First-principles data

* Al2PAs (P3m1, #156), uniaxial [11-20] strain of +1.5%: r2SCAN (remark: without LO-TO splitting) top optical phonon 467 cm-1
* Mn3AlB2 (P6_3/mmc, #194): PBE lattice constant a 2.918 Å, lattice constant c 17.30 Å
* SnC (R3m, #160): HSE06 calculated smallest direct gap 1.492 eV
* HfZr2O6 (I4/mmm): PBE mean electron mass 0.82 m_e
* Co2NiCu2 (R3m, #160), -1% biaxial strain parallel to (0001): PBEsol strain normal to the (0001) plane 0.609 %
* α-SnS: vdW-DF-cx volume 24.3 Å³/atom; vs lab value: volume 24.19 Å³/atom (diffraction)
* NiIn (P3m1, #156), lattice parameters set to AgIn values: PBEsol (remark: doubtful) density of states within about 0.2 eV of the Fermi level 1.204 states/eV per atom, mean Fermi velocity 2.332 10⁵ m/s
* IrNiGe (P6_3/mmc, #194): PBEsol density of states within about 0.2 eV of the Fermi level 0.566 states/eV per atom